PtTe (No. 166) | vdW-DF-cx | volume 22.7 Å³ per atom [measured: volume = 22.65 Å³/atom (diffraction)]
Tl₂CeP₂S₇ (No. 14) | BLYP (remark: it relaxed far from the starting structure) | volume 32.3 Å³ per atom [measured: volume = 25.06 Å³/atom (175 K, diffraction)]
scheelite-type potassium metaperiodate | DFT (r2SCAN) | volume 17.2 Å³ per atom [measured: volume = 17.49 Å³/atom (diffraction)]
Heusler LiPd₂Ge | revPBE+D3 | volume 13.1 Å³ per atom
perovskite BaZrS3 (Pnma) | HSEsol | volume 24.3 Å³ per atom
Na2O (Fm-3m) | revPBE | volume 15.2 Å³ per atom [measured: volume = 14.25 Å³/atom (diffraction)]
caesium iodate (CsIO₃) (No. 160) | DFT (LDA) | volume 18.1 Å³ per atom [measured: volume = 20.37 Å³/atom (296 K, diffraction)]
L12 scandium trialuminide (No. 221) | RPBE | volume 17.7 Å³ per atom
Rh₂Si (No. 62) | HSE06+D3 | volume 12.4 Å³ per atom
rhombohedral CsGeBr3 (R3m) | DFT (PBE) | volume 38.2 Å³ per atom
Ba₆Al₄(B₆O₁₃)(B₆O₁₄)(BO₃)₂ (No. 2) | DFT (PBEsol) | volume 12.4 Å³ per atom [measured: volume = 12.44 Å³/atom (290 K, diffraction)]
Ba3V2O8 (R-3m) | DFT (r2SCAN) | volume 15.9 Å³ per atom [measured: volume = 15.88 Å³/atom (diffraction)]
nickel thiophosphate (NiPS₃) (No. 12) | DFT (r2SCAN) | volume 19.5 Å³ per atom
manganese metagermanate (MnGeO₃) (No. 61) | vdW-DF-cx | volume 12.2 Å³ per atom [measured: volume = 12.07 Å³/atom (diffraction)]
Ni3V2O8 (Cmce) | revPBE | volume 11.1 Å³ per atom [measured: volume = 10.65 Å³/atom (diffraction)]
olivine Tm₂ZnS₄ | PBE0 | volume 23.2 Å³ per atom [measured: volume = 23.21 Å³/atom (diffraction)]